Calculated properties

tetragonal lead(II) oxide
functional: rev-vdW-DF2
remark: without LO-TO splitting
highest zone-center phonon frequency: 396 cm⁻¹

Zr2SSeTe2 in P3m1, at 1 GPa
functional: r2SCAN+D3(BJ)
remark: without LO-TO splitting
highest zone-center phonon frequency: 294 cm⁻¹

Ag2SiSe3 in P21/c, -2.4% [010] uniaxial strain
functional: PET-OMat-S (machine-learned potential)
remark: without LO-TO splitting
highest zone-center phonon frequency: 441 cm⁻¹

FeB in Cmcm, +6.75% shear strain between [100] and [001]
functional: HSE
remark: doubtful: the cells may be in different spin or electronic states, so their differences needn't come from the stated change; without LO-TO splitting
highest zone-center phonon frequency: 907 cm⁻¹

lanthanum indium fluoride (LaInF6) in Fm-3m, +2% biaxial strain in (001), no Poisson relaxation
functional: PET-MAD-S 1.6 (machine-learned potential)
remark: without LO-TO splitting
highest zone-center phonon frequency: 569 cm⁻¹

NaIO3 (sodium iodate) in P63
functional: r²SCAN
remark: without LO-TO splitting
highest zone-center phonon frequency: 824 cm⁻¹

TiSiO4 in F-43m, +1.5% biaxial strain in the (001) plane
functional: GGA-PBEsol
remark: without LO-TO splitting
highest zone-center phonon frequency: 1059 cm⁻¹

Li2Ga2Se3Te in C2, +2% biaxial strain in (010), no Poisson relaxation
functional: r²SCAN
remark: without LO-TO splitting
highest zone-center phonon frequency: 313 cm⁻¹

lutetium zirconium titanium phosphide (LuZrTi2P2) in I4mm, under biaxial strain of -0.75% in the (001) plane
functional: MACE-MPA-0 (machine-learned potential)
remark: without LO-TO splitting
highest zone-center phonon frequency: 339 cm⁻¹

Ba-Pd-Ga compound Ba2Pd3Ga in Pmm2, in the unit cell of Ba2Au3Ga
functional: MACE-MPA-0 (machine-learned potential)
remark: without LO-TO splitting
highest zone-center phonon frequency: 150 cm⁻¹

SrLaIr4Ge4 in Cmmm
functional: MACE-MPA-0 (machine-learned potential)
remark: without LO-TO splitting
highest zone-center phonon frequency: 220 cm⁻¹

Rb2PI5 in I4mm
functional: PBEsol+D3(BJ)
remark: without LO-TO splitting
highest zone-center phonon frequency: 338 cm⁻¹

GaAlO3 in R3m
functional: rev-vdW-DF2
remark: without LO-TO splitting
highest zone-center phonon frequency: 716 cm⁻¹

molybdenum tungsten germanide (MoWGe4) in Cmmm, P = 9 GPa
functional: GGA-PBEsol
remark: without LO-TO splitting
highest zone-center phonon frequency: 288 cm⁻¹

Sn3GeS2Se6 in P3m1
functional: rVV10
remark: without LO-TO splitting
highest zone-center phonon frequency: 296 cm⁻¹

Al4Te2SeS in R3m
functional: rVV10
remark: without LO-TO splitting
highest zone-center phonon frequency: 431 cm⁻¹

potassium tin hydride (K2SnH6) in P-3m1
functional: LDA
remark: without LO-TO splitting
highest zone-center phonon frequency: 1569 cm⁻¹

scandium gallium nitride (Sc3GaN4) in Cmmm, under biaxial strain of -1% in the (010) plane
functional: GGA-PBEsol
remark: without LO-TO splitting
highest zone-center phonon frequency: 678 cm⁻¹

L12 TiPt3, P = 4 GPa
functional: GGA-PBEsol
remark: without LO-TO splitting
highest zone-center phonon frequency: 187 cm⁻¹

In3Ga2P4Sb in R3m, under biaxial strain of -0.8% in the (0001) plane
functional: r²SCAN
remark: without LO-TO splitting
highest zone-center phonon frequency: 360 cm⁻¹

chalcopyrite zinc silicon nitride, under biaxial strain of +2% in the (110) plane
functional: HISS
remark: without LO-TO splitting
highest zone-center phonon frequency: 907 cm⁻¹

ZrTi3N2 in Imma
functional: PET-OMat-S (machine-learned potential)
remark: without LO-TO splitting
highest zone-center phonon frequency: 603 cm⁻¹

rubidium lanthanum mercury bromide (RbLaHgBr6) in P312, P = 1 GPa
functional: r²SCAN
remark: without LO-TO splitting
highest zone-center phonon frequency: 169 cm⁻¹

lithium copper sulfide (LiCuS) in F-43m
functional: GGA-PBEsol
remark: without LO-TO splitting
highest zone-center phonon frequency: 390 cm⁻¹

ilmenite-type LiNbO3 in R-3, +1.5% shear strain between [1-100] and [11-20]
functional: HISS
remark: without LO-TO splitting
highest zone-center phonon frequency: 833 cm⁻¹
experiment: unstrained LiNbO3 (R-3): highest zone-centre phonon = 738 cm⁻¹ (powder, Raman scattering)

Cu3Ir4Ge2 in P-3m1
functional: GGA-PBEsol
remark: without LO-TO splitting
highest zone-center phonon frequency: 251 cm⁻¹

CrB-type YGe, -2.4% [100] uniaxial strain
functional: PET-OMat-S (machine-learned potential)
remark: without LO-TO splitting
highest zone-center phonon frequency: 208 cm⁻¹

Pd2CuSn4 in R-3m
functional: HSE12
remark: without LO-TO splitting
highest zone-center phonon frequency: 211 cm⁻¹

MgSbTe2Br in C2/m, in the unit cell of MgSbSe2Br
functional: r²SCAN
remark: without LO-TO splitting
highest zone-center phonon frequency: 358 cm⁻¹

BaMg2P2O8 in P-3
functional: r2SCAN+D4
remark: without LO-TO splitting
highest zone-center phonon frequency: 1191 cm⁻¹

potassium iron oxide (KFeO3) in R3
functional: HSE
remark: without LO-TO splitting
highest zone-center phonon frequency: 672 cm⁻¹

tantalum niobium carbide (Ta5NbC4) in P4/m
functional: GGA-PBEsol
remark: without LO-TO splitting
highest zone-center phonon frequency: 565 cm⁻¹